Relaxed structures from a DFT study of Ti on Al's site in AlP (F-43m)

They can include metastable forms and reference structures, such as a clean host or a free molecule. Learned potentials proposed many of the starting structures, and made any amorphous part.

A periodic cell (Al26P27Ti, charge +1), relaxed in r2SCAN with forces of up to 0.22 eV/Å left:
54
Lattice="-8.2175 0 8.2175 0 8.2175 8.2175 -8.2175 8.2175 0" pbc="T T T"
Al -2.747 2.751 0.035
Al -5.441 5.45 0.022
Al -5.48 2.755 2.744
Al -0.03 2.755 2.749
Al -2.743 5.488 2.744
Al -2.763 0.037 2.762
Al -8.197 5.446 2.775
Al -5.457 8.201 2.761
P -4.103 4.117 4.108
P -6.854 6.857 4.114
P -9.589 9.597 4.118
Al -0.021 5.453 5.444
Al -5.453 0.034 5.453
Al -2.739 2.749 5.48
Al -8.184 2.755 5.469
Al -10.951 5.483 5.488
Al -5.474 5.483 5.469
Al -8.219 8.223 5.487
Al -2.756 8.198 5.465
Al -5.482 10.949 5.483
P -6.847 4.132 6.846
P -9.584 6.853 6.847
P -4.119 6.853 6.849
P -12.316 9.592 6.847
P -9.582 12.331 6.849
P -6.849 9.592 6.85
Al -5.465 2.758 8.183
Al -2.772 5.45 8.192
Al -8.219 5.489 8.221
Al -10.945 8.219 8.215
Al -5.485 8.222 8.219
Al -8.219 10.951 8.217
Ti -8.212 16.378 8.226
P -9.59 4.128 9.592
P -12.32 6.859 9.584
P -6.847 6.855 9.585
P -15.057 9.61 9.589
P -9.585 9.59 9.586
P -4.124 9.598 9.592
P -12.337 12.32 9.595
P -6.851 12.33 9.581
P -9.632 15.03 9.628
Al -8.216 8.218 10.948
Al -5.487 5.482 10.95
Al -10.952 10.951 10.952
P -9.585 6.857 12.321
P -12.322 9.601 12.329
P -6.848 9.592 12.315
P -15.058 12.317 12.317
P -9.597 12.316 12.341
P -12.325 15.06 12.324
P -15.023 15.034 15.024
P -9.585 9.602 15.067
P -12.313 12.312 15.059

A periodic cell (Al26P27Ti, charge -1, atomic moments summing to 1.4 μB), relaxed in r2SCAN:
54
Lattice="-8.2175 0 8.2175 0 8.2175 8.2175 -8.2175 8.2175 0" pbc="T T T"
P -4.108 4.113 4.109
P -6.848 6.849 4.098
P -9.587 9.594 4.1
Al -5.477 5.489 5.478
Al -8.217 8.216 5.466
Al -10.958 10.946 5.478
Al -8.2 13.685 5.484
P -6.843 4.119 6.843
P -4.098 6.849 6.847
P -9.588 6.853 6.847
P -12.334 9.593 6.848
P -6.844 9.585 6.846
P -9.59 12.319 6.845
Al -8.216 5.474 8.219
Al -10.968 8.216 8.218
Al -5.464 8.217 8.218
Al -13.693 10.965 8.233
Al -8.217 10.953 8.219
Al -10.951 13.686 8.233
Al -5.482 13.686 8.203
Ti -8.217 16.427 8.217
P -9.592 4.118 9.593
P -12.336 6.849 9.588
P -6.845 6.854 9.589
P -15.019 9.648 9.633
P -9.589 9.585 9.592
P -4.099 9.594 9.588
P -12.324 12.331 9.587
P -6.844 12.319 9.591
P -9.629 15.017 9.63
Al -10.956 5.489 10.959
Al -13.697 8.238 10.955
Al -8.216 8.216 10.972
Al -5.476 10.946 10.96
Al -16.419 10.964 10.96
Al -10.961 10.959 10.961
Al -13.691 13.691 10.961
Al -8.233 13.686 10.953
Al -10.954 16.415 10.957
P -9.588 6.85 12.339
P -12.328 9.589 12.324
P -6.847 9.593 12.337
P -15.065 12.33 12.329
P -9.587 12.331 12.324
P -12.325 15.07 12.326
Al -10.958 8.24 13.696
Al -13.69 10.958 13.692
Al -8.232 10.966 13.694
Al -10.959 13.691 13.693
Al -13.695 16.414 13.698
P -9.637 9.651 15.016
P -15.022 15.017 15.023
P -12.328 12.331 15.066
Al -10.959 10.966 16.421

A periodic cell (Al26P27Ti, charge -3), relaxed in r2SCAN:
54
Lattice="-8.2175 0 8.2175 0 8.2175 8.2175 -8.2175 8.2175 0" pbc="T T T"
Al -2.759 5.469 2.723
Al -5.522 8.194 2.743
Al -8.216 10.938 2.744
P -4.119 4.096 4.105
P -6.866 6.823 4.112
P -9.591 9.573 4.106
Al -5.483 5.474 5.488
Al -8.219 8.197 5.477
Al -2.769 8.173 5.459
Al -10.968 10.925 5.477
Al -8.228 13.675 5.493
P -6.848 4.098 6.835
P -12.353 9.587 6.843
P -6.838 9.581 6.84
P -9.599 12.307 6.846
P -9.599 6.838 6.855
P -4.105 6.822 6.857
Al -8.216 5.451 8.217
Al -10.984 8.211 8.217
Al -5.468 8.199 8.22
Al -13.718 10.944 8.242
Al -8.22 10.94 8.221
Al -2.767 10.958 8.21
Al -5.534 13.674 8.212
Al -10.905 13.715 8.254
P -9.503 15.082 9.532
P -9.601 4.096 9.587
P -12.358 6.837 9.574
P -6.851 6.841 9.588
P -15.049 9.603 9.648
P -9.609 9.583 9.591
P -4.088 9.57 9.591
P -12.325 12.334 9.569
P -6.862 12.307 9.606
Al -8.256 13.712 10.928
Al -10.905 16.361 10.923
Al -8.225 8.212 10.958
Al -5.476 10.913 10.952
Al -10.976 10.959 10.965
Al -13.683 13.679 10.952
P -9.597 6.827 12.311
P -12.343 9.571 12.304
P -6.852 9.578 12.329
P -15.071 12.336 12.31
P -9.594 12.336 12.312
P -12.324 15.075 12.319
Al -13.695 10.958 13.675
Al -8.22 10.959 13.674
Al -10.964 13.675 13.685
Al -13.721 16.391 13.709
P -9.722 9.679 14.921
P -12.342 12.341 15.06
P -15.088 15.011 15.051
Ti -8.244 8.358 16.309

A periodic cell (Al26P27Ti, charge -3, atomic moments summing to 1.4 μB), relaxed in r2SCAN:
54
Lattice="-8.2175 0 8.2175 0 8.2175 8.2175 -8.2175 8.2175 0" pbc="T T T"
Al -5.502 8.217 2.73
P -4.107 4.107 4.11
P -6.846 6.845 4.109
P -9.577 9.592 4.109
Al -10.949 5.47 5.489
Al -5.483 5.48 5.488
Al -8.204 8.212 5.48
Al -10.953 10.932 5.486
P -6.841 4.109 6.839
P -4.095 6.846 6.846
P -6.833 9.599 6.839
P -9.584 12.317 6.846
P -9.579 6.858 6.862
P -12.338 9.589 6.859
Ti -8.237 0.035 8.202
Al -8.211 5.457 8.223
Al -10.957 8.214 8.232
Al -5.471 8.213 8.209
Al -8.211 10.946 8.223
Al -13.703 10.963 8.249
Al -10.928 13.693 8.233
Al -5.511 13.702 8.206
P -9.594 4.108 9.598
P -12.338 6.849 9.586
P -6.846 6.861 9.58
P -15.017 9.639 9.642
P -9.594 9.599 9.602
P -4.092 9.591 9.579
P -12.32 12.34 9.585
P -6.842 12.32 9.595
P -9.608 15.024 9.621
Al -10.951 5.481 10.948
Al -8.225 13.699 10.943
Al -5.481 5.47 10.951
Al -8.22 8.212 10.963
Al -5.479 10.931 10.955
Al -16.406 10.959 10.96
Al -10.959 10.963 10.974
Al -10.939 16.409 10.954
P -9.588 6.843 12.328
P -12.331 9.577 12.319
P -6.852 9.593 12.333
P -15.062 12.343 12.321
P -9.585 12.35 12.327
P -12.325 15.07 12.329
Al -10.945 8.215 13.693
Al -13.689 10.962 13.681
Al -8.237 10.966 13.689
Al -16.417 13.692 13.707
Al -13.711 16.407 13.708
P -9.66 9.662 14.987
P -15.05 15.026 15.034
P -12.338 12.347 15.067
Al -10.958 10.972 16.41

A periodic cell (Al26P27Ti, charge -2, atomic moments summing to 1.6 μB), relaxed in r2SCAN:
54
Lattice="-8.2175 0 8.2175 0 8.2175 8.2175 -8.2175 8.2175 0" pbc="T T T"
Al -5.496 8.22 2.734
P -4.108 4.112 4.109
P -6.848 6.846 4.113
P -9.584 9.592 4.112
Al -5.484 5.482 5.49
Al -8.209 8.217 5.479
Al -10.954 10.947 5.486
P -6.843 4.101 6.841
P -4.099 6.846 6.848
P -6.84 9.597 6.845
P -9.584 12.33 6.845
P -9.583 6.851 6.858
P -12.334 9.591 6.852
Al -8.213 5.458 8.221
Al -10.961 8.218 8.226
Al -5.47 8.219 8.214
Al -13.701 10.957 8.247
Al -8.211 10.962 8.223
Al -10.937 13.7 8.237
P -9.592 4.101 9.595
P -12.334 6.848 9.585
P -6.846 6.854 9.582
P -15.016 9.63 9.642
P -9.589 9.596 9.594
P -4.095 9.591 9.584
P -12.321 12.332 9.584
P -6.844 12.333 9.595
P -9.621 15.025 9.634
Al -10.951 5.484 10.947
Al -8.217 8.218 10.961
Al -5.479 10.944 10.952
Al -16.408 10.954 10.96
Al -10.959 10.962 10.97
Al -13.695 13.687 10.954
Al -8.23 13.705 10.952
Al -10.948 16.414 10.961
P -9.587 6.845 12.324
P -12.329 9.578 12.321
P -6.847 9.593 12.33
P -15.064 12.334 12.321
P -9.585 12.339 12.328
P -12.326 15.068 12.328
Al -10.948 8.22 13.693
Al -13.69 10.961 13.684
Al -8.238 10.96 13.691
Al -16.414 13.699 13.7
Al -10.955 13.687 13.702
Al -13.702 16.413 13.7
P -9.651 9.645 14.996
P -15.035 15.026 15.021
P -12.336 12.338 15.068
Ti -8.229 8.227 16.427
Al -10.957 10.965 16.409
Al -13.718 13.707 16.42

A periodic cell (Al26P27Ti, atomic moments summing to 0.8 μB), relaxed in r2SCAN with forces of up to 0.11 eV/Å left:
54
Lattice="-8.2175 0 8.2175 0 8.2175 8.2175 -8.2175 8.2175 0" pbc="T T T"
Al -2.744 2.752 0.009
Al -5.486 2.752 2.74
Al -2.759 0.016 2.751
P -4.112 4.124 4.105
P -6.855 6.86 4.1
P -9.591 9.599 4.107
Al -5.463 0.015 5.46
Al -8.22 2.746 5.476
Al -2.739 2.753 5.473
Al -10.954 5.482 5.476
Al -5.489 5.487 5.471
Al -8.22 8.225 5.474
P -6.856 4.123 6.842
P -9.59 6.86 6.843
P -4.123 6.857 6.84
P -12.322 9.603 6.839
P -6.85 9.596 6.844
P -9.588 12.336 6.847
Al -5.476 2.754 8.204
Al -13.665 5.457 8.222
Al -8.22 5.489 8.214
Al -2.772 5.462 8.205
Al -10.96 8.225 8.213
Al -5.482 8.225 8.217
Al -8.219 10.96 8.215
Ti -8.212 16.396 8.218
P -9.585 4.125 9.588
P -12.322 6.857 9.588
P -6.85 6.858 9.586
P -15.026 9.623 9.61
P -9.59 9.596 9.584
P -4.12 9.603 9.589
P -12.34 12.327 9.586
P -6.853 12.338 9.582
P -9.662 15.031 9.616
Al -8.223 2.746 10.956
Al -10.953 5.488 10.958
Al -5.485 5.482 10.954
Al -13.682 8.226 10.968
Al -8.219 8.225 10.954
Al -10.961 10.96 10.951
Al -8.222 13.693 10.96
P -9.585 6.861 12.327
P -12.327 9.602 12.325
P -6.852 9.599 12.324
P -15.069 12.329 12.323
P -9.591 12.328 12.323
P -12.328 15.068 12.323
Al -8.221 5.475 13.687
Al -10.973 8.224 13.684
Al -13.697 10.96 13.695
P -9.629 9.619 15.043
P -14.996 15.025 15.028
P -12.314 12.322 15.058

A periodic cell (Al63P64Ti, charge +1), relaxed in r2SCAN:
128
Lattice="-10.9567 0 10.9567 0 10.9567 10.9567 -10.9567 10.9567 0" pbc="T T T"
Al -2.76 2.757 0.026
Al -5.479 5.475 0.011
Al -8.192 8.191 0.022
Al -5.486 2.745 2.746
Al -8.214 5.474 2.744
Al -2.746 5.485 2.744
Al -5.474 8.213 2.742
Al -2.764 0.024 2.761
Al -0.026 2.758 2.758
Al -10.936 8.19 2.765
Al -8.197 10.934 2.762
P -4.111 4.111 4.109
P -6.849 6.85 4.107
P -9.59 9.588 4.116
P -12.327 12.325 4.116
Al -5.479 0.006 5.478
Al -8.212 2.744 5.472
Al -2.746 2.744 5.483
Al -10.947 5.475 5.479
Al -5.48 5.481 5.477
Al -0.011 5.476 5.478
Al -13.696 8.216 5.486
Al -8.215 8.211 5.483
Al -2.744 8.212 5.472
Al -5.479 10.943 5.478
Al -10.958 10.956 5.492
Al -8.22 13.691 5.482
P -6.848 4.111 6.846
P -4.11 6.849 6.846
P -12.329 9.586 6.849
P -15.066 12.327 6.848
P -9.588 12.328 6.85
P -12.33 15.064 6.849
P -9.59 6.851 6.851
P -6.854 9.586 6.851
Al -8.194 0.024 8.193
Al -5.475 2.744 8.211
Al -10.931 2.758 8.198
Al -13.694 5.478 8.221
Al -8.213 5.484 8.211
Al -2.745 5.475 8.211
Al -16.427 8.215 8.218
Al -10.958 8.22 8.221
Al -5.487 8.21 8.211
Al -0.023 8.192 8.191
Al -2.761 10.933 8.198
Al -13.695 10.958 8.218
Al -8.222 10.955 8.22
Al -10.961 13.693 8.218
Al -5.482 13.69 8.221
Al -8.218 16.424 8.217
P -9.589 4.119 9.587
P -12.328 6.849 9.586
P -6.853 6.85 9.588
P -15.063 9.586 9.584
P -9.589 9.588 9.588
P -4.12 9.587 9.586
P -17.796 12.324 9.588
P -12.327 12.326 9.586
P -6.852 12.327 9.587
P -15.064 15.064 9.583
P -9.588 15.062 9.585
P -12.325 17.798 9.588
Al -8.198 2.759 10.93
Al -5.479 5.475 10.945
Al -2.766 8.192 10.932
Al -10.958 5.491 10.957
Al -13.694 8.22 10.957
Al -8.222 8.22 10.956
Al -16.42 10.955 10.956
Al -10.958 10.957 10.956
Al -5.493 10.955 10.956
Al -13.695 13.693 10.953
Al -8.221 13.693 10.958
Al -10.958 16.419 10.956
Ti -10.955 21.898 10.958
P -12.328 4.117 12.326
P -9.588 6.85 12.327
P -15.064 6.851 12.325
P -17.799 9.589 12.325
P -12.326 9.589 12.324
P -6.851 9.587 12.327
P -20.537 12.337 12.332
P -15.063 12.328 12.326
P -9.588 12.326 12.325
P -4.121 12.325 12.327
P -17.804 15.066 12.327
P -12.329 15.061 12.326
P -6.853 15.063 12.328
P -15.071 17.799 12.33
P -9.59 17.797 12.323
P -12.346 20.527 12.342
Al -8.222 5.479 13.692
Al -10.959 8.22 13.692
Al -5.487 8.216 13.694
Al -13.693 10.954 13.692
Al -8.221 10.957 13.693
Al -16.431 13.692 13.693
Al -10.956 13.692 13.693
Al -13.697 16.424 13.695
P -12.326 6.85 15.063
P -15.063 9.586 15.061
P -9.586 9.586 15.062
P -17.802 12.327 15.068
P -12.327 12.327 15.062
P -6.851 12.325 15.064
P -20.544 15.065 15.067
P -15.067 15.062 15.068
P -9.586 15.063 15.062
P -17.807 17.799 15.064
P -12.333 17.798 15.07
P -15.069 20.538 15.067
Al -8.219 8.216 16.427
Al -10.957 10.954 16.42
Al -13.694 13.691 16.432
Al -16.436 16.432 16.435
P -12.327 9.588 17.797
P -15.068 12.326 17.802
P -9.589 12.325 17.794
P -17.802 15.06 17.803
P -12.328 15.065 17.803
P -20.539 17.799 17.8
P -15.065 17.798 17.805
P -17.802 20.538 17.801
P -12.331 12.334 20.539
P -15.068 15.064 20.544
P -17.801 17.798 20.538
P -20.526 20.528 20.525

A periodic cell (Al63P64Ti, charge -1, atomic moments summing to 1.4 μB), relaxed in r2SCAN:
128
Lattice="-10.9567 0 10.9567 0 10.9567 10.9567 -10.9567 10.9567 0" pbc="T T T"
P -4.108 4.11 4.108
P -6.849 6.85 4.108
P -9.589 9.586 4.103
P -12.33 12.329 4.103
Al -5.478 5.479 5.478
Al -8.223 8.223 5.474
Al -10.959 10.957 5.464
Al -13.692 13.691 5.474
P -6.848 4.11 6.848
P -9.588 6.848 6.845
P -4.108 6.85 6.848
P -12.327 9.59 6.844
P -6.845 9.588 6.844
P -15.069 12.328 6.844
P -9.589 12.325 6.843
P -12.326 15.067 6.844
Al -8.221 5.478 8.221
Al -10.959 8.217 8.213
Al -5.474 8.223 8.222
Al -13.7 10.956 8.213
Al -8.214 10.959 8.213
Al -16.439 13.691 8.221
Al -10.956 13.697 8.214
Al -13.692 16.435 8.221
P -9.585 4.109 9.585
P -12.325 6.849 9.589
P -6.845 6.848 9.587
P -15.069 9.59 9.587
P -9.586 9.588 9.585
P -4.103 9.585 9.588
P -17.811 12.329 9.584
P -12.327 12.327 9.586
P -6.845 12.325 9.588
P -15.069 15.067 9.587
P -9.589 15.066 9.588
P -12.329 17.806 9.585
Ti -10.959 0.02 10.954
Al -10.957 5.468 10.957
Al -13.7 8.217 10.955
Al -8.213 8.217 10.959
Al -16.449 10.957 10.955
Al -10.957 10.956 10.957
Al -5.465 10.957 10.958
Al -19.167 13.703 10.973
Al -13.7 13.697 10.958
Al -8.214 13.697 10.956
Al -16.435 16.436 10.963
Al -10.957 16.444 10.957
Al -13.697 19.166 10.977
P -12.329 4.108 12.329
P -15.069 6.848 12.326
P -9.589 6.85 12.325
P -17.811 9.586 12.325
P -12.328 9.588 12.328
P -6.844 9.59 12.326
P -15.07 12.325 12.325
P -9.586 12.327 12.328
P -4.103 12.328 12.33
P -17.794 15.08 12.326
P -12.325 15.066 12.325
P -6.844 15.067 12.326
P -15.077 17.794 12.327
P -9.586 17.806 12.328
P -20.488 12.385 12.382
P -12.369 20.496 12.369
Al -13.692 5.478 13.692
Al -16.44 8.223 13.691
Al -10.955 8.217 13.7
Al -19.17 10.974 13.701
Al -13.7 10.959 13.7
Al -8.213 10.956 13.701
Al -21.897 13.703 13.704
Al -16.439 13.698 13.697
Al -10.958 13.697 13.7
Al -5.474 13.691 13.693
Al -19.173 16.435 13.697
Al -13.698 16.436 13.697
Al -8.222 16.435 13.692
Al -16.433 19.172 13.698
Al -10.978 19.166 13.697
Al -13.697 21.89 13.698
P -12.327 6.848 15.069
P -15.069 9.588 15.069
P -9.587 9.59 15.069
P -17.796 12.328 15.074
P -12.325 12.325 15.069
P -6.845 12.328 15.069
P -20.544 15.08 15.076
P -15.066 15.065 15.066
P -9.588 15.067 15.069
P -17.805 17.805 15.065
P -12.328 17.794 15.075
P -15.076 20.544 15.076
Al -13.691 8.223 16.439
Al -16.436 10.966 16.434
Al -10.955 10.957 16.449
Al -19.174 13.698 16.431
Al -13.697 13.698 16.439
Al -8.221 13.691 16.44
Al -21.907 16.436 16.436
Al -16.435 16.434 16.435
Al -10.964 16.436 16.434
Al -19.172 19.172 16.438
Al -13.698 19.172 16.432
Al -16.435 21.906 16.435
P -12.325 9.585 17.81
P -15.076 12.328 17.795
P -9.584 12.328 17.811
P -17.805 15.065 17.805
P -12.326 15.079 17.794
P -20.543 17.795 17.794
P -15.065 17.805 17.805
P -17.794 20.544 17.794
Al -13.703 10.973 19.168
Al -16.432 13.698 19.174
Al -10.972 13.704 19.166
Al -19.173 16.436 19.173
Al -13.697 16.435 19.174
Al -21.893 19.166 19.174
Al -16.438 19.172 19.172
Al -19.172 21.89 19.173
P -12.386 12.388 20.484
P -15.077 15.079 20.544
P -17.795 17.795 20.542
P -20.501 20.496 20.501
Al -13.704 13.704 21.898
Al -16.436 16.436 21.907
Al -19.173 19.166 21.893

A periodic cell (Al63P64Ti, atomic moments summing to 0.8 μB), relaxed in r2SCAN:
128
Lattice="-10.9567 0 10.9567 0 10.9567 10.9567 -10.9567 10.9567 0" pbc="T T T"
Al -5.47 5.471 0.007
Al -5.482 2.74 2.74
Al -8.219 5.478 2.743
Al -2.734 5.477 2.742
P -4.109 4.111 4.108
P -6.846 6.851 4.108
P -9.59 9.589 4.102
P -12.327 12.324 4.102
Al -5.478 0.008 5.478
Al -8.221 2.74 5.483
Al -2.736 2.74 5.474
Al -10.956 5.474 5.481
Al -5.478 5.479 5.479
Al -0.001 5.474 5.476
Al -8.222 8.217 5.474
Al -2.735 8.218 5.483
Al -10.959 10.955 5.476
Al -5.477 10.953 5.479
Al -8.212 13.691 5.477
P -6.848 4.111 6.849
P -9.589 6.85 6.846
P -4.111 6.852 6.849
P -12.328 9.587 6.847
P -6.854 9.588 6.843
P -15.062 12.332 6.846
P -9.588 12.325 6.844
P -12.326 15.065 6.847
Al -5.476 2.74 8.217
Al -13.694 5.475 8.218
Al -8.223 5.477 8.215
Al -2.738 5.478 8.214
Al -10.958 8.217 8.218
Al -5.487 8.219 8.215
Al -19.149 10.953 8.198
Al -13.697 10.957 8.217
Al -8.217 10.958 8.217
Al -2.756 10.958 8.208
Al -10.955 13.694 8.217
Al -5.478 13.694 8.217
Al -8.212 16.434 8.221
Al -10.952 19.165 8.213
P -9.588 4.106 9.586
P -12.326 6.847 9.588
P -6.853 6.847 9.583
P -15.066 9.587 9.586
P -9.587 9.588 9.586
P -4.114 9.582 9.585
P -17.802 12.329 9.585
P -12.326 12.327 9.586
P -6.847 12.327 9.588
P -15.063 15.067 9.584
P -9.587 15.068 9.588
P -12.33 17.809 9.587
Al -5.485 5.473 10.949
Al -8.2 2.755 10.957
Al -10.957 5.475 10.958
Al -19.149 8.198 10.954
Al -13.695 8.217 10.957
Al -8.217 8.217 10.957
Al -2.765 8.197 10.961
Al -16.434 10.955 10.955
Al -10.956 10.956 10.957
Al -5.478 10.955 10.957
Al -13.696 13.695 10.956
Al -8.217 13.695 10.957
Al -2.756 13.708 10.956
Al -10.957 16.438 10.955
Ti -10.951 21.898 10.961
P -12.327 4.106 12.327
P -15.06 6.847 12.329
P -9.587 6.848 12.325
P -17.796 9.582 12.328
P -12.326 9.588 12.327
P -6.848 9.588 12.327
P -15.066 12.327 12.326
P -9.587 12.328 12.327
P -4.112 12.329 12.329
P -17.794 15.074 12.33
P -12.326 15.068 12.325
P -6.851 15.068 12.329
P -15.086 17.788 12.325
P -9.584 17.806 12.325
P -20.496 12.356 12.352
P -12.383 20.514 12.354
Al -8.218 5.476 13.695
Al -16.426 8.217 13.699
Al -10.955 8.217 13.696
Al -5.483 8.212 13.697
Al -19.155 10.956 13.707
Al -13.695 10.958 13.697
Al -8.217 10.957 13.697
Al -2.764 10.953 13.714
Al -21.91 13.7 13.7
Al -16.434 13.694 13.697
Al -10.959 13.694 13.696
Al -13.699 16.434 13.693
Al -10.959 19.166 13.699
P -12.325 6.851 15.067
P -15.06 9.588 15.07
P -9.586 9.588 15.067
P -17.794 12.322 15.072
P -12.326 12.325 15.069
P -6.852 12.332 15.068
P -20.54 15.066 15.07
P -15.064 15.066 15.065
P -9.589 15.064 15.066
P -17.807 17.801 15.067
P -12.324 17.797 15.067
P -15.082 20.538 15.079
Al -10.956 10.954 16.439
Al -13.7 13.692 16.437
Al -16.434 16.432 16.435
Al -19.174 19.171 16.436
Al -13.695 19.17 16.434
P -12.325 9.588 17.812
P -15.075 12.324 17.799
P -9.586 12.324 17.809
P -17.806 15.065 17.805
P -12.327 15.064 17.802
P -20.543 17.795 17.801
P -15.062 17.801 17.803
P -17.787 20.538 17.791
Al -10.959 13.696 19.172
Al -16.43 19.167 19.174
P -12.37 12.351 20.524
P -15.073 15.072 20.54
P -17.785 17.789 20.549
P -20.487 20.513 20.514

A periodic cell (Al26P27Ti, charge +1), relaxed in HSE06:
54
Lattice="-8.2175 0 8.2175 0 8.2175 8.2175 -8.2175 8.2175 0" pbc="T T T"
Al -2.746 2.75 0.031
Al -5.446 5.453 0.025
Al -5.479 2.749 2.741
Al -0.029 2.754 2.748
Al -2.743 5.484 2.743
Al -2.764 0.04 2.763
Al -8.195 5.452 2.77
Al -5.464 8.206 2.755
P -4.107 4.115 4.108
P -6.85 6.857 4.112
P -9.585 9.594 4.118
Al -0.024 5.455 5.449
Al -5.454 0.039 5.454
Al -2.739 2.747 5.478
Al -8.189 2.751 5.473
Al -10.949 5.483 5.487
Al -5.475 5.482 5.472
Al -8.217 8.22 5.487
Al -2.749 8.204 5.47
Al -5.482 10.949 5.484
P -6.848 4.128 6.847
P -9.585 6.854 6.848
P -4.116 6.856 6.847
P -12.316 9.593 6.85
P -6.85 9.591 6.85
P -9.583 12.329 6.85
Al -5.468 2.756 8.185
Al -8.217 5.489 8.219
Al -2.769 5.454 8.189
Al -10.947 8.218 8.217
Al -5.486 8.22 8.218
Al -8.218 10.95 8.218
Ti -8.208 16.371 8.226
P -9.588 4.126 9.589
P -12.322 6.859 9.587
P -6.848 6.854 9.585
P -15.074 9.599 9.573
P -9.585 9.59 9.586
P -4.121 9.595 9.587
P -12.334 12.321 9.593
P -6.852 12.33 9.583
P -9.622 15.047 9.616
Al -5.486 5.483 10.95
Al -8.216 8.218 10.948
Al -10.95 10.95 10.952
P -9.587 6.858 12.322
P -12.323 9.597 12.328
P -6.851 9.593 12.317
P -15.059 12.32 12.32
P -9.593 12.319 12.337
P -12.325 15.062 12.326
P -15.033 15.048 15.034
P -9.568 9.588 15.087
P -12.316 12.318 15.06

A periodic cell (Al26P27Ti, net moment 1 μB), relaxed in HSE06:
54
Lattice="-8.2175 0 8.2175 0 8.2175 8.2175 -8.2175 8.2175 0" pbc="T T T"
Al -2.761 0.017 2.75
Al -5.486 2.748 2.739
P -4.112 4.121 4.107
P -6.855 6.862 4.096
P -9.586 9.599 4.1
Al -5.463 0.017 5.462
Al -2.736 2.747 5.473
Al -10.956 5.481 5.477
Al -5.489 5.488 5.471
Al -8.221 8.225 5.474
P -6.854 4.118 6.84
P -9.588 6.856 6.845
P -4.118 6.858 6.837
P -12.325 9.604 6.844
P -6.853 9.597 6.846
P -9.59 12.342 6.844
Al -10.96 2.748 8.216
Al -5.48 2.752 8.211
Al -13.671 5.466 8.22
Al -8.22 5.482 8.216
Al -2.769 5.467 8.209
Al -10.958 8.225 8.213
Al -5.481 8.224 8.215
Al -8.221 10.966 8.214
Ti -8.212 16.383 8.22
P -9.59 4.117 9.586
P -12.321 6.858 9.589
P -6.853 6.859 9.585
P -15.037 9.62 9.6
P -9.588 9.597 9.583
P -4.118 9.604 9.585
P -12.336 12.326 9.584
P -6.852 12.341 9.584
P -9.662 15.038 9.617
Al -8.216 2.747 10.952
Al -10.952 5.487 10.959
Al -5.484 5.482 10.952
Al -13.689 8.232 10.958
Al -8.221 8.224 10.958
Al -10.959 10.959 10.954
Al -8.226 13.697 10.958
P -9.589 6.861 12.334
P -12.328 9.594 12.323
P -6.854 9.599 12.327
P -15.067 12.329 12.324
P -9.587 12.33 12.324
P -12.33 15.071 12.324
Al -8.215 5.478 13.687
Al -10.966 8.235 13.692
Al -13.695 10.959 13.695
Al -8.227 10.96 13.697
P -14.999 15.034 15.026
P -9.616 9.612 15.054
P -12.32 12.327 15.064

A periodic cell (Al26P27Ti, charge -1, net moment 2 μB), relaxed in HSE06:
54
Lattice="-8.2175 0 8.2175 0 8.2175 8.2175 -8.2175 8.2175 0" pbc="T T T"
P -4.109 4.112 4.11
P -6.847 6.85 4.098
P -9.592 9.59 4.103
Al -5.481 5.486 5.481
Al -8.217 8.216 5.468
Al -10.95 10.956 5.484
P -6.846 4.113 6.847
P -4.1 6.85 6.847
P -9.589 6.853 6.846
P -12.33 9.591 6.842
P -6.846 9.586 6.848
P -9.585 12.336 6.851
Al -8.216 5.477 8.218
Al -10.967 8.216 8.218
Al -5.468 8.216 8.22
Al -13.696 10.955 8.233
Al -8.216 10.96 8.219
Al -10.958 13.69 8.242
Ti -8.217 16.429 8.217
P -9.587 4.114 9.589
P -12.336 6.85 9.589
P -6.845 6.851 9.592
P -15.016 9.648 9.637
P -9.587 9.586 9.588
P -4.104 9.59 9.594
P -12.331 12.324 9.583
P -6.849 12.337 9.586
P -9.628 15.014 9.63
Al -10.954 5.484 10.955
Al -13.695 8.246 10.957
Al -8.215 8.217 10.969
Al -16.419 10.956 10.957
Al -10.96 10.959 10.96
Al -5.483 10.956 10.952
Al -13.689 13.692 10.963
Al -8.243 13.688 10.961
Al -10.95 16.409 10.951
P -9.587 6.849 12.335
P -12.325 9.591 12.328
P -6.841 9.591 12.332
P -15.069 12.325 12.32
P -9.585 12.322 12.334
P -12.326 15.081 12.327
Al -10.955 8.243 13.697
Al -13.693 10.96 13.693
Al -8.232 10.956 13.697
Al -16.411 13.69 13.695
Al -10.961 13.693 13.691
Al -13.701 16.41 13.704
P -9.64 9.651 15.013
P -15.022 15.013 15.024
P -12.319 12.322 15.068
Al -10.955 10.956 16.422
Al -13.691 13.688 16.411

A periodic cell (Al26P27Ti, charge -3), relaxed in HSE06:
54
Lattice="-8.2175 0 8.2175 0 8.2175 8.2175 -8.2175 8.2175 0" pbc="T T T"
Al -5.534 8.208 2.72
Al -8.198 10.927 2.732
P -4.118 4.092 4.103
P -6.864 6.838 4.101
P -9.59 9.567 4.103
Al -5.498 5.481 5.483
Al -8.215 8.2 5.482
Al -2.749 8.202 5.473
Al -10.949 10.927 5.481
Al -8.225 13.671 5.494
P -6.843 4.106 6.831
P -4.107 6.834 6.85
P -12.341 9.586 6.848
P -6.846 9.591 6.833
P -9.592 6.842 6.863
P -9.6 12.313 6.857
Al -8.216 5.447 8.217
Al -10.965 8.208 8.222
Al -5.492 8.204 8.206
Al -8.221 10.938 8.219
Al -13.724 10.952 8.243
Al -5.531 13.677 8.207
Al -10.92 13.71 8.251
P -9.6 4.093 9.597
P -12.352 6.837 9.576
P -6.86 6.851 9.576
P -15.044 9.612 9.61
P -9.609 9.589 9.599
P -4.094 9.564 9.577
P -12.336 12.336 9.576
P -6.866 12.317 9.591
P -9.558 15.061 9.567
Al -10.959 5.471 10.941
Al -5.495 5.465 10.945
Al -5.491 10.922 10.933
Al -8.253 13.711 10.929
Al -10.924 16.365 10.935
Al -8.228 8.208 10.954
Al -10.97 10.961 10.965
P -9.598 6.835 12.326
P -12.347 9.568 12.302
P -6.856 9.589 12.317
P -15.081 12.335 12.305
P -9.599 12.345 12.325
P -12.342 15.068 12.329
Al -5.51 8.196 13.704
Al -13.711 10.959 13.675
Al -8.232 10.968 13.68
Al -10.96 13.679 13.704
P -9.662 9.652 14.959
P -15.054 15.006 15.022
P -12.336 12.325 15.069
Ti -8.219 8.264 16.346
Al -10.951 10.943 16.412
